HfNbAlC (P3m1, #156) was studied in SevenNet-l3i5 (machine-learned potential), where its bulk modulus equals 149 GPa. rutile MoO₂ (P4₂/mnm, #136) (+2.4% axial strain in the [001] direction) was studied in PBE, where its largest spin moment on one atom equals 1.142 μB, its energy relative to the unstrained cell equals 6.751 meV/atom and its uniaxial stress, positive in tension equals 8.097 GPa. AlB5N6 (P3m1) (+2% uniaxial strain along [1-100]) was studied in GW (G0W0@PBE), where its calculated band gap equals 4.93 eV. FePb₂TaO₆ (Fm3̄m, #225) was studied in LDA, where its magnetic moment equals 0.48 μB per atom. Within r2SCAN, cubic BAs is found to have a volume of 13.7 Å³ per atom. Experimentally, it has a volume of 13.63 Å³/atom (diffraction). Bi2AlFeO6 (R3) (+1.5% uniaxial strain along [0001]) was studied in PBEsol (remark: not the ground state), where its largest spin moment on one atom equals 3.950 μB, its energy relative to the unstrained cell equals 1.073 meV/atom and its uniaxial stress, positive in tension equals 2.273 GPa. Within MACE-MPA-0 (machine-learned potential), AcN (P6₃mc, #186) is found to have a volume of 25.1 Å³ per atom. Within TPSS, Fe₂Pt₃Pd₃ (P4mm, #99) is found to have a magnetic moment of 1.07 μB per atom. Within PBE, ZrNb₂N₃ (I4/mmm, #139) (with the lattice vectors of TiNb₂N₃) is found to have a mean distance to the nearest neighbour of 2.146 Å and a mean distance from the Zr site to its 6 nearest neighbours of 2.181 Å. Within rVV10, MnNBr (P6̄m2, #187) (pressurized to 3 GPa) (remark: not the ground state) is found to have a largest spin moment on one atom of 4.277 μB. HfZr₂SiO₈ (Cmm2, #35) was studied in PBE+U (remark: without LO-TO splitting), where its highest zone-center phonon equals 786 cm⁻¹. An atomically thin sheet of TaInPCl (both in-plane lattice constants changed by +1.5%) was studied in MACE-MPA-0 (machine-learned potential) (remark: without LO-TO splitting), where its highest zone-center phonon equals 294 cm⁻¹. Within PBE, BaSnN₂C₂S₂Cl₂ (Pm, #6) (+1.6% equibiaxial strain in (001), other strain components zero) is found to have a calculated band gap of 2.59 eV. Sc₂AlIn₃N₆ (C2/m, #12) (shear strain of +1.12% between the [100] and [010] directions) was studied in r2SCAN, where its electron effective mass equals 0.23 electron masses. PbSe (Fm3̄m, #225) (pressurized to 4 GPa) was studied in WC, where its longitudinal speed of sound in a polycrystal equals 3.712 km/s, its transverse speed of sound in a polycrystal equals 2.004 km/s and its elastic Debye temperature equals 221.9 K. In the lab, PbSe (Fm-3m) at ambient pressure shows a transverse speed of sound of 1750 m/s (300 K, ultrasonic pulse-echo). In the lab, PbSe (NaCl type, Fm-3m) at ambient pressure shows a longitudinal speed of sound of 3220 m/s. In the lab, PbSe (rock salt, Fm-3m) at ambient pressure shows a Debye temperature of 153 K (ceramic, calorimetric, low-temperature heat capacity). Within rev-vdW-DF2, ZnSn₃O₄ (P4mm, #99) (pressurized to 1 GPa) is found to have a volume of 17.0 Å³ per atom.